{"formula": "Ca2AgO6I", "sg": "R3", "case": "+3% uniaxial strain along [1-100]", "xc": "hybrid DFT (HSE06)", "calculated Eg (direct) [eV]": 2.909}
{"formula": "Zr2GeC", "sg": "R-3m, No. 166", "xc": "vdW-DF3-opt1", "DOS near EF (about ±0.2 eV) [states/eV per atom]": 0.422, "avg. Fermi velocity vF [10⁵ m/s]": 5.071}
{"formula": "MgZnHg4Se4Te2", "sg": "Cm, No. 8", "case": "under an applied pressure of 2 GPa", "xc": "DFT (r2SCAN)", "remark": "without LO-TO splitting", "ω_max(Γ) [cm-1]": 284}
{"formula": "Ti4GaGe", "sg": "P-6m2", "case": "on the lattice of Ti4GaSn", "xc": "PET-MAD-S 1.6 (machine-learned potential)", "remark": "without LO-TO splitting", "ω_max(Γ) [cm-1]": 265}
{"formula": "Cu2ZnSiS4 (CZSiS)", "sg": "Pmn2_1, No. 31", "case": "uniaxial strain ∥ [001]: +2.25%", "expt.": "unstrained Cu2ZnSiS4 (wurtz-stannite, Pmn21): band gap 2.97 eV (300 K, indirect)", "xc": "LMBJ", "calculated VBM–CBM gap [eV]": 2.09}
{"formula": "O3-type sodium cobalt oxide", "case": "(0001)-plane biaxial strain: +1%", "xc": "DFT-PBEsol", "remark": "doubtful", "⟨σ∥⟩ (tension positive) [GPa]": 3.744}
{"formula": "ZrNb2CN2", "sg": "I4mm", "xc": "DFT-PBEsol", "lowest zone-center optical phonon frequency (negative if imaginary) [cm-1]": 148.2}
{"formula": "BeCdSe2", "sg": "Pmn2_1, No. 31", "xc": "TASK", "CBM effective mass [m_0]": 0.23}
{"formula": "YBiO2I2", "sg": "P4mm, No. 99", "case": "(001) plane strained biaxially by +3%, remaining dimensions unchanged", "xc": "GW (G₀W₀@r2SCAN)", "calculated VBM–CBM gap [eV]": 2.98}
{"formula": "rhombohedral potassium niobium oxide", "expt.": "KNbO3 (P4mm): volume 12.98 Å³/atom (diffraction)", "xc": "PET-OMat-S (machine-learned potential)", "average volume per atom [A^3/atom]": 13.7}
{"formula": "In2Al3N3P2", "sg": "R3m", "xc": "DFT-PBEsol", "B0 [GPa]": 108}
{"formula": "Nb2RuN", "sg": "P-6m2, No. 187", "xc": "PET-OMat-S (machine-learned potential)", "B0 [GPa]": 243}
{"formula": "ordered GeAs0.25P0.75", "sg": "I4mm, No. 107", "case": "under an applied pressure of 9 GPa", "xc": "hybrid DFT (HSE06)", "average volume per atom [A^3/atom]": 16.8}
{"formula": "Ba4Hg2BiAsSb2", "sg": "Pm, No. 6", "xc": "DFT-PBEsol", "average volume per atom [A^3/atom]": 35.1}
{"formula": "ordered Na0.5Li0.5RbS", "sg": "C2, No. 5", "xc": "PET-OMAD-S (machine-learned potential)", "remark": "without LO-TO splitting", "ω_max(Γ) [cm-1]": 551}
{"formula": "ordered Ba0.5Ca0.5S", "sg": "R-3m, No. 166", "case": "in the SrCaS2 lattice", "xc": "DD-PBE0", "calculated Eg (direct) [eV]": 3.706}
{"formula": "Na2Li2SnO4", "sg": "C2/m, No. 12", "xc": "MACE-MPA-0 (machine-learned potential)", "average volume per atom [A^3/atom]": 12.5}
{"formula": "LaInSiSn", "sg": "Pmmm", "xc": "HISS+SOC", "DOS near EF (about ±0.2 eV) [states/eV per atom]": 0.408, "avg. Fermi velocity vF [10⁵ m/s]": 7.981}
{"formula": "Ga2PN", "sg": "P4/mmm, No. 123", "xc": "hybrid DFT (HSE06)", "remark": "doubtful: the cell and its end members may not have kept one structure", "ΔE_mix vs. Fm-3m GaN and Fm-3m GaP [meV per atom]": 472.5}
{"formula": "Ti2ZnIn", "sg": "P4/mmm", "xc": "HSEsol", "B0 [GPa]": 120}
{"formula": "CsNaHgO2", "sg": "I4mm, No. 107", "xc": "DFT (r2SCAN)", "CBM effective mass [m_0]": 0.73}
{"formula": "Na2SrSiO4", "sg": "I-42m, No. 121", "xc": "G0W0+BSE", "exciton binding energy (lowest direct state) [eV]": 0.762, "lowest bright exciton energy [eV]": 6.860, "refractive index at λ = 589 nm from the Bethe–Salpeter equation": 1.681}
{"formula": "Cd2PbS3", "sg": "P63mc", "xc": "r2SCAN+rVV10", "calculated VBM–CBM gap [eV]": 1.69}
{"formula": "ordered In0.6Ga0.4P0.8Sb0.2", "sg": "Cm, No. 8", "xc": "hybrid DFT (HSE06)", "formation enthalpy [eV per atom]": -0.34}
{"formula": "HgWO4 (mercury(II) tungstate)", "sg": "C2/c, No. 15", "xc": "DFT-PBEsol", "remark": "doubtful: two programs disagree under PBEsol", "εs": 13.5}
{"formula": "ordered Cd0.25Zn0.75Se", "sg": "R3m, No. 160", "case": "(11-20)-plane biaxial strain: +2.4%", "expt.": "Cd0.25Zn0.75Se (alloy, F-43m): band gap 2.46 eV (film, 15 K, photoluminescence)", "xc": "hybrid DFT (HSE06)", "calculated Eg (direct) [eV]": 1.590, "strain energy [meV per atom]": 9.362, "⟨σ∥⟩ (tension positive) [GPa]": 2.504}
{"formula": "ZrAuGe2", "sg": "P4/nmm, No. 129", "xc": "HSE12s", "calculated VBM–CBM gap [eV]": 0.00}
{"formula": "MgAgBr3", "sg": "R-3, No. 148", "xc": "DD-RSH-CAM", "calculated VBM–CBM gap [eV]": 5.40}
{"formula": "NiBiSe", "sg": "Pmn2_1, No. 31", "xc": "optPBE-vdW", "average volume per atom [A^3/atom]": 21.6}
{"formula": "ordered Cs0.5Rb0.5NaSe", "sg": "P4mm, No. 99", "xc": "PBEsol+D3(BJ)", "calculated Eg (direct) [eV]": 1.958}
{"formula": "ordered In0.8Ga0.2P0.2Sb0.8", "sg": "R3m, No. 160", "xc": "PET-OMAD-S (machine-learned potential)", "remark": "without LO-TO splitting", "ω_max(Γ) [cm-1]": 295}
{"formula": "La2AuZnSi2", "sg": "P-6m2", "xc": "DFT-PBEsol", "remark": "doubtful", "basal-plane resistivity due to electron-phonon scattering at room temperature [μΩ·cm]": 117.5, "300 K lattice-scattering resistivity along c [μΩ·cm]": 776.6, "λ": 1.303, "electronic MFP λe (T = 300 K) [nm]": 1.224}